Simulation summary

When AsSeBr (P21/m) is calculated with rev-vdW-DF2, the computed smallest direct gap is 1.144 eV.
When cubic BAs (F-43m) (+0.8% uniaxial strain along [110]) is calculated with r2SCAN (remark: without LO-TO splitting), the highest optical phonon frequency at Γ is 699 cm-1. In experiments on unstrained BAs (zinc blende, F-43m), the highest zone-centre phonon is 697.7 cm⁻¹ (single crystal, Raman spectroscopy).